Calculated properties

Compound; Symmetry; Case; Theory; Remark; Result; expt.
LiLaIn6; P4/mmm; under uniaxial strain of +1% in the [110] direction; PBEsol; -; calculated band gap 0.00 eV; -
CsCl-type RhAl; -; -; LDA; -; "density of states within about 0.2 eV of the Fermi level 0.294 states/eV per atom; mean Fermi velocity 5.412 10⁵ m/s; Drude plasma energy (mean over directions) 4.872 eV; resistivity times mean free path, ρλ (mean over directions) 16.96 10⁻¹⁶ Ω m²"; -
TiGeO4; Cmmm; (010) biaxial strain, ε = +1%; PBEsol; doubtful; mean electronic relative permittivity 6.063; -
MoVSe4; P-6m2; -; rev-vdW-DF2; -; magnetic moment 0.14 μB per atom; -
MoSSe; P-6m2; (0001) biaxial strain, ε = -2%; PBE0; -; calculated band gap 2.04 eV; MoSSe (Janus 1H monolayer, P3m1): optical gap = 1.75 eV (monolayer, 77 K, photoluminescence)
zinc-blende HgSe; -; (001) biaxial strain, ε = +1.5%; Stillinger-Weber (force field); without LO-TO splitting; highest zone-center phonon 215 cm⁻¹; unstrained HgSe (F-43m): highest zone-centre phonon = 133 cm⁻¹ (90 K, Raman scattering)
IrRuNi6Si8; Pm; -; PBEsol; -; volume 12.3 Å³ per atom; -
ScAsO4; I-4; -; revPBE+D3(BJ)-ATM; -; "elastic constant C33 25.27 GPa; elastic constant C44 3.49 GPa; Poisson's ratio (Hill average) 0.258; longitudinal speed of sound in a polycrystal 2.687 km/s; transverse speed of sound in a polycrystal 1.535 km/s; elastic Debye temperature 185.9 K"; -
C15 CaPd2; Fd-3m; under an applied pressure of 1.5 GPa; PBEsol; -; density of states within about 0.2 eV of the Fermi level 0.580 states/eV per atom; -
ZrSi2O6; C222; on the lattice of GeSi2O6; PBE; -; electron effective mass 0.77 electron masses; -
KCo2In9; P6/mmm; (10-10) biaxial strain, ε = +3%; PBEsol; -; volume 23.7 Å³ per atom; unstrained KCo2In9 (P6/mmm): volume = 23.63 Å³/atom (293 K, diffraction)
Pb2ZrHfO6; Cm; -; SevenNet-l3i5 (machine-learned potential); without LO-TO splitting; highest zone-center phonon 683 cm⁻¹; -
ThRh3; Pm-3m; -; PBEsol; -; "density of states within about 0.2 eV of the Fermi level 0.853 states/eV per atom; mean Fermi velocity 4.571 10⁵ m/s; shear modulus (Hill average) 86.78 GPa; Young's modulus (Hill average) 226.8 GPa; elastic constant C11 293.8 GPa; elastic constant C12 145.9 GPa"; -
VTiCN; P4/mmm; +2% uniaxial strain along [001], other dimensions held; PBE; -; "density of states within about 0.2 eV of the Fermi level 0.552 states/eV per atom; mean Fermi velocity 4.768 10⁵ m/s"; -
Li2CuIn; Fm-3m; -; PBEsol; -; "density of states within about 0.2 eV of the Fermi level 0.305 states/eV per atom; mean Fermi velocity 10.51 10⁵ m/s; shear modulus (Hill average) 17.33 GPa; Young's modulus (Hill average) 46.22 GPa; elastic constant C11 49.66 GPa; elastic constant C12 44.61 GPa"; -
InCu7O4; C2/m; (001) biaxial strain, ε_∥ = -3%, ε_⊥ = 0; MACE-MPA-0 (machine-learned potential); -; "energy relative to the unstrained cell 12.66 meV/atom; mean in-plane stress, positive in tension -5.119 GPa"; -
HT-clinoenstatite MgSiO3; -; uniaxially strained by +2% along [001], zero transverse strain; PBEsol0; -; calculated band gap 6.80 eV; unstrained MgSiO3 (enstatite, Pbca): band gap = 8.8 eV (300 K, normal-incidence specular reflectance)
Mn5FeSn2; Amm2; (010) biaxial strain, ε = -1.2%; PBE; -; "density of states within about 0.2 eV of the Fermi level 0.822 states/eV per atom; spin polarisation near the Fermi level 6.76 %; largest spin moment on one atom 1.736 μB; energy relative to the unstrained cell 3.559 meV/atom; mean in-plane stress, positive in tension -3.422 GPa"; -
Ge2ZrTiO6; P4mm; -; RPBE; -; electron effective mass 0.44 electron masses; -
TiCoCuAl; P4mm; -; PBEsol; -; "density of states within about 0.2 eV of the Fermi level 0.697 states/eV per atom; mean Fermi velocity 3.016 10⁵ m/s"; -
MgCdTe2; P3m1; -; PBEsol; -; electron effective mass 0.11 electron masses; -
Bi2Os2O7 pyrochlore; -; (001) biaxial strain, ε = -0.75%; HSE06; -; calculated band gap 0.00 eV; -
TiNiSi; F-43m; -; PBE; without LO-TO splitting; highest zone-center phonon 329 cm⁻¹; -
SnGe; F-43m; -; LDA; without LO-TO splitting; highest zone-center phonon 234 cm⁻¹; -
Sc5In2N7; I4/mmm; (110) biaxial strain, ε = -1%; MACE-MPA-0 (machine-learned potential); -; "energy relative to the unstrained cell 2.853 meV/atom; mean in-plane stress, positive in tension -3.931 GPa"; -
Pd2Ni2SiGe3; Pm; +2% biaxial strain in the (001) plane; MACE-MPA-0 (machine-learned potential); -; "energy relative to the unstrained cell 5.984 meV/atom; mean in-plane stress, positive in tension 3.181 GPa"; -
Tl2TeCl6; Fm-3m; under uniaxial strain of +2% in the [001] direction; LDA; -; electron effective mass 0.43 electron masses; -
B2 MgDy; -; -; PET-OMat-S (machine-learned potential); without LO-TO splitting; highest zone-center phonon 212 cm⁻¹; -
Pb3CdSe2Te2; R3m; -; PBEsol; -; volume 29.2 Å³ per atom; -
Mg2Ge2N3Cl3; R3; +3.6% biaxial strain in the (10-10) plane, other dimensions held; HSE06; -; calculated band gap 2.88 eV; -
AuAgCu2; P4/mmm; -; revPBE; -; density of states within about 0.2 eV of the Fermi level 0.261 states/eV per atom; -
Ga6AsSb5; P3m1; -; PBE; -; calculated band gap 0.00 eV; -